crystal, symmetry, system, observed, theory, computed smallest direct gap [eV]
cubic NbPbCaKO6, F-43m, -, -, revPBE, 1.955
rhombohedral YLiPCl, R3m, -, -, WC, 2.219
monoclinic H4SnN2F2, C2/m, -, -, HSE06@PBE, 4.677
kyawthuite (BiSbO4), C2/c, -, -, SCAN, 3.225
In3GaTe2S2, P3m1, "+1.5% biaxial strain in the (0001) plane, other dimensions held", -, PBE0@PBE, 1.389
w-BN, P63mc, -, "BN (hexagonal (layered), P63/mmc): smallest direct gap = 6.42 eV (film, 300 K, photocurrent excitation spectroscopy)", GW (G₀W₀@PBE), 10.21
MgCdGeSiO6, R3, +1.5% biaxial strain in the (0001) plane, -, PBE0@PBE, 5.563
orthorhombic Sb2O3, Pccn, -, optical gap = 3.3 eV (orthorhombic), PBE0, 3.672
rhombohedral Li2SbNbO6, R-3, +1.5% uniaxial strain along [0001], -, DFT-LDA, 3.245
rhombohedral CdCs2Se2O6, R-3m, +1.5% biaxial strain in the (10-10) plane, -, HSE06@PBE, 5.756
rhombohedral GeSi3, R3m, -1.5% biaxial strain in the (0001) plane, -, HSE06@PBE, 2.020
GeSi5C5Sn, R3, +1% biaxial strain in the (0001) plane, -, GGA-PBEsol, 2.015
monoclinic SnSiO4, P2, -, -, r²SCAN, 2.809
cubic SnHf3O8, P-43m, -, -, PBE0, 6.551
monoclinic ZnMg3S4, C2/m, +1.2% biaxial strain in the (010) plane, -, HSE06@PBE, 2.952
tetragonal Al2PAs, P-4m2, "+2% uniaxial strain along [110], other dimensions held", -, GGA-PBE, 1.464